First-principles data

Calculations on ilmenite-type magnesium metagermanate in #148 with DFT-PBEsol yield a static dielectric constant κ of 10.9. Measurements on MgGeO3 (Pbca) find a static permittivity of 6.8 (polycrystal, microwave dielectric measurement).
Calculations on Ba₃OTe₂ in #164 with MACE-MPA-0 (machine-learned potential) yield a minimum optical phonon frequency ω_min at the Γ point (imaginary modes negative) of -73.96 cm^-1.
Calculations on ZnNiY₂Si₂ in #25 with DFT-PBEsol yield a minimum optical phonon frequency ω_min at the Γ point (imaginary modes negative) of 110.2 cm^-1, an electron-phonon interaction constant lambda of 0.439 and an electron mean free path (EMFP) at room temperature of 4.827 nm.
With DFT-PBEsol, we obtain for Zn₂Li₂AsP in #8 (+2.4% uniaxial strain along [100], other dimensions held) a strain energy Es of 3.192 meV per atom and a uniaxial normal stress (compression negative) of 2.689 GPa.
With HLE16, we obtain for germanium in #12 (remark: doubtful: so small a gap may close between the k-points) a computed energy gap of 0.04 eV.
Calculations on Cd₂Si₃GeO₁₀ in #2 with TASK yield an electron effective mass of 0.40 m_0.
With PET-OMAD-S (machine-learned potential), we obtain for SrCaS2 in R-3m an average volume per atom of 24.4 Å³ per atom.
Calculations on zinc diarsenide in #98 with PBEsol+D3 yield an average volume per atom of 20.2 Å³ per atom. In experiments on ZnAs2 (P21/c), the volume is 23.29 Å³/atom (diffraction).
Calculations on CuZnZr in #187 with r²SCAN+rVV10 (remark: doubtful) yield a Drude ħω_p (ab-plane component) of 3.262 eV.
With r²SCAN-L, we obtain for Zn₂SSe in #122 (+1% biaxial strain in the (110) plane, other dimensions held) a strain energy Es of 2.153 meV per atom and a mean in-plane stress (negative in compression) of 1.734 GPa.
With DFT-PBEsol, we obtain for AlBP₂ in #156 (+1% uniaxial strain along [1-100]) (remark: without LO-TO splitting) a highest Γ-point phonon frequency of 694 cm^-1.
With DFT-r2SCAN, we obtain for Lu₃YS₈ in #1 a static dielectric constant κ of 11.3.
Calculations on D1a Ni₄W with DFT (LDA) yield a near-Fermi-level density of states (DOS, window half-width ≈ 0.2 eV) of 0.889 states/eV per atom.
Calculations on TaNi₂PO₇ in #8 with DFT-HSE06 (remark: not the ground state) yield a mass density of 5.573 g/cc, a mean NN distance of 1.732 Å, a lattice parameter a of 6.333 Å, a lattice parameter b of 8.464 Å, a lattice constant c of 5.010 Å and an interaxial angle β in the conventional cell of 101.7 deg.
With DFT-r2SCAN, we obtain for MoPt2-type Pt₂W a computed energy gap of 0.00 eV.
Calculations on lithium oxide in #225 (+1% uniaxial strain along [001]) with DFT-r2SCAN yield a computed Eg^dir of 6.282 eV.
Calculations on La₂Zn in #63 (on the lattice of MgLa2) with HSEsol yield a near-Fermi-level density of states (DOS, window half-width ≈ 0.2 eV) of 0.970 states/eV per atom.
With rVV10, we obtain for C₂INO in #2 an average volume per atom of 20.4 Å³ per atom.
Calculations on L12 Rh₃Nb with DFT-PBEsol yield an average volume per atom of 14.2 Å³ per atom. In the lab, it shows a volume of 14.34 Å³/atom (diffraction).
Calculations on Al₃GaP₃Sb in #160 with DFT-PBEsol yield an electron effective mass of 0.22 m_0.
With DFT-r2SCAN, we obtain for CuAgGa2Br8 in C2 (at 3 GPa) a change in cell volume of -16.11 %.
With DFT-PBEsol, we obtain for CsCl-type iron monoaluminide a net magnetic moment μ of 0.34 μB per atom.
With DFT-r2SCAN, we obtain for Zr3Zn in Pmmm an average volume per atom of 20.6 Å³ per atom.
With DFT-r2SCAN, we obtain for Zn₄La₄AsP₃ in #44 a computed energy gap of 0.00 eV.
Calculations on TlSnI3 in R-3 with DFT-PBEsol yield a computed energy gap of 1.75 eV.
Calculations on HgCdMgTe₃ in #44 with PET-MAD-S 1.6 (machine-learned potential) (remark: without LO-TO splitting) yield a highest Γ-point phonon frequency of 259 cm^-1.
Calculations on Pd7Cd in Fm-3m (+1.2% uniaxial strain along [110]) with DFT-r2SCAN yield a near-Fermi-level density of states (DOS, window half-width ≈ 0.2 eV) of 1.359 states/eV per atom, a strain energy Es of 0.838 meV per atom and a uniaxial normal stress (compression negative) of 1.390 GPa.
Calculations on Al5P2As3 in I-4m2 with DFT-r2SCAN yield an average volume per atom of 21.9 Å³ per atom.
Calculations on Ga₃Ag₂Ta in #99 (on the lattice of TaAg2Al3) with SCAN (remark: doubtful) yield a near-Fermi-level density of states (DOS, window half-width ≈ 0.2 eV) of 0.416 states/eV per atom.
Calculations on 1T-tantalum diselenide (+2% uniaxial strain along [1-100]) with HSE06+D3(BJ) yield a computed energy gap of 0.00 eV. Measurements on unstrained TaSe2 (phase not stated) find a band gap of 0 eV (a metal, no gap).
Calculations on Ag₂LaLiP₂ in #164 with MACE-MPA-0 (machine-learned potential) yield an isotropic shear modulus μ (Hill approximation) of 32.44 GPa, a Hill Young's modulus EH of 85.29 GPa, a c11 of 141.6 GPa, a c12 of 57.95 GPa, a c13 of 45.41 GPa and a c33 of 114.9 GPa.
With DFT-HSE06, we obtain for TaW4Ru in P-3m1 (remark: without LO-TO splitting) a highest Γ-point phonon frequency of 211 cm^-1.